Simulation summary

crystal; space group; case; functional; remark; result; experiment
Pt4GeSi3; R3m; -; r²SCAN; -; average DOS within approximately ±0.2 eV of the Fermi level 0.190 states/eV per atom; -
RhAl₃; No. 221; -2% [111] uniaxial strain; PBEsol; -; "unit-cell edge length a 3.843 Å; ρ_calc 5.381 g/cm³; ⟨dNN⟩ 2.693 Å; shortest Rh–X distance (X in the first shell) 2.693 Å; distance from Rh to its farthest first-shell neighbor 2.741 Å; mean strain normal to the load axis 0.653 %"; -
Al2NP; P3m1; -; LDA; doubtful; "GH 62.13 GPa; Hill-averaged Young's modulus 158.7 GPa; elastic tensor component C11 196.8 GPa; elastic tensor component C12 78.71 GPa; elastic tensor component C13 65.72 GPa; elastic tensor component C33 261.7 GPa"; -
β-Si₃N₄; -; (0001) in-plane biaxial strain of -1.2%; r2SCAN+rVV10; -; theoretical direct band gap 5.020 eV; unstrained Si3N4 (cubic spinel, Fd-3m): band gap 4.8 eV (powder, soft X-ray absorption and emission spectroscopy)
LaBiFe₂O₆; No. 146; (0001) in-plane biaxial strain of +1.6%; r²SCAN; -; magnetic moment per atom 1.00 Bohr magnetons per atom; -
PtSiCSn; P3m1; +1.5% biaxial strain in the (0001) plane, other dimensions held; optB88-vdW; -; "average DOS within approximately ±0.2 eV of the Fermi level 0.402 states/eV per atom; strain energy per atom 5.333 meV per atom; mean in-plane normal stress in the tension-positive convention 2.773 GPa"; -
KEuAu₂As₂; No. 164; -; PBE; doubtful; "average DOS within approximately ±0.2 eV of the Fermi level 0.494 states/eV per atom; spin polarization near the Fermi level 52.33 %"; -
RuCo₂NiSi₈; No. 160; -; PBE; -; "unit-cell edge length a 3.808 Å; c-axis length 38.67 Å; ρ_calc 5.152 g/cm³; ⟨dNN⟩ 2.317 Å; shortest Co–X distance (X in the first shell) 2.257 Å; distance from Co to its farthest first-shell neighbor 2.346 Å"; -
BiMn₂SbO₆; No. 8; -; PBE; -; mean atomic volume 13.1 Å³ per atom; -
Cs₂ClBr; No. 123; -; PBE; -; "unit-cell edge length a 4.294 Å; c-axis length 8.602 Å; ρ_calc 3.991 g/cm³; ⟨dNN⟩ 3.701 Å"; -
zinc-blende GaN; F-43m; -; PW91; -; hole conductivity effective mass (directional harmonic mean) 0.336 m0; GaN (zincblende, wurtzite): hole mass 0.6 m_e (300 K)
InS; -; sheet, +1.5% biaxial strain in its plane; PBEsol; without LO-TO splitting; top zone-centre optical mode 281 cm-1; -